DFT results

Formula, Space group, Case, Method, Remark, Result, observed
silica, C2, "gallium on the silicon site (Ga_Si) (site 3 of 3), 1 in every 8 substituted", PBE+D3, -, calculated widest gap near the Fermi level 5.169 eV; calculated gap between filled and empty levels 0.000 eV, "undoped SiO2 (amorphous, fused silica): band gap = 9.0 eV (298 K)"
Nb2CO(11-20), P-6m2, 7.5 Å slab, PBE, -, mean distance to the nearest neighbour 2.164 Å; distance between the film's outermost nuclei 5.780 Å; shortest distance between two atoms 2.053 Å, -
wurtzite SiGe(11-20), -, H-capped slab of thickness 5.9 Å, r2SCAN, -, surface energy relative to the bulk and H2 molecules 0.237 J/m², -
VZr2NbO8, I-4, -, r2SCAN, -, formation energy -3.24 eV per atom, -
CaZrNb2O8, C2, "neutral oxygen monovacancy (V_O) (site 3 of 4), 24-atom supercell, elemental reference states", PBE, -, formation energy 5.64 eV, -
MgO, Fm-3m, "Cl substituting for O, 1 in 16", PBE, doubtful, net spin moment of the cell 0.101 μB; largest spin moment on one atom 0.010 μB, -
AuBe5-type ZrNi5, F-43m, "Ti substituting for Zr, 1 in 4", PBE, -, lattice constant a 6.673 Å; mean distance from the doped site to its 16 nearest neighbours 2.763 Å; change in volume per atom -1.473 %, -
SnSiC2, P3m1, "phosphorus on the silicon site (P_Si) (site 1 of 2), 1 in every 8 substituted", LDA, doubtful, net spin moment of the cell 0.000 μB; largest spin moment on one atom 0.000 μB, -
wurtzite zinc oxide(10-10), P63mc, 11.2 Å slab, PBE+D3(BJ), doubtful: it includes the strain energy of another functional's geometry, surface energy 1.20 J/m², -
HfTi4S3Se7, P3m1, -, r²SCAN+D3(BJ), -, formation energy -1.44 eV per atom, -
Sn2Ge4Se3Te3(010), Cm, 6.3 Å slab, SevenNet-l3i5 (machine-learned potential), -, surface energy 0.34 J/m², -
thorium oxyselenide, P4/nmm, -, r2SCAN, -, calculated smallest direct gap 1.231 eV, "band gap = 1.65 eV (single crystal, single-crystal optical absorption)"
tetragonal γ-lithium aluminate(001), -, 9.4 Å slab, WC, -, electron affinity 2.61 eV, -
HfSSe, P3m1, "isolated sheet, 1 layer thick", LDA, -, ionization potential 5.88 eV, -
In4As3P, P-43m, "neutral phosphorus monovacancy (V_P), calculated in a cell of 32 atoms", HSE06, -, calculated widest gap near the Fermi level 0.867 eV; net spin moment of the cell 1 μB; largest spin moment on one atom 0.024 μB, -
zincblende zinc sulfide(110), F-43m, 7.7 Å slab, LDA, doubtful: it includes the strain energy of another functional's geometry, surface energy 0.63 J/m², -
zirconium silicate, C2, -, r²SCAN+SOC, -, calculated band gap 4.51 eV, ZrSiO4 (phase not stated): band gap = 6.5 eV (approximate)
Tl3Al3Se5Te, Cm, -, r²SCAN+D4, -, formation energy -0.55 eV per atom, -
Ru2RhPt, P3m1, -, PBEsol, -, density of states within about 0.4 eV of the Fermi level 1.190 states/eV per atom, -
ScGaN2, R-3m, "(11-20) surface, 9.3 Å film", LDA, -, ionization potential 4.30 eV, -
Sn3SeS5, -, isolated sheet, PBEsol, doubtful, electron affinity 5.14 eV, -
titanium dioxide, P3121, "fluorine on the oxygen site (F_O), 1 in every 18 substituted", PBE, -, net spin moment of the cell 0.926 μB; largest spin moment on one atom 0.165 μB, -
silver thiophosphate(100), Pmn21, 11.3 Å slab, r2SCAN, -, surface energy 0.32 J/m², -
La2TaAsO8, Cm, -, PBEsol, -, lattice constant a 14.08 Å; lattice constant b 3.906 Å; lattice constant c 5.540 Å; density 7.217 g/cm³; mean distance to the nearest neighbour 1.968 Å; β of the conventional cell 92.62 °, -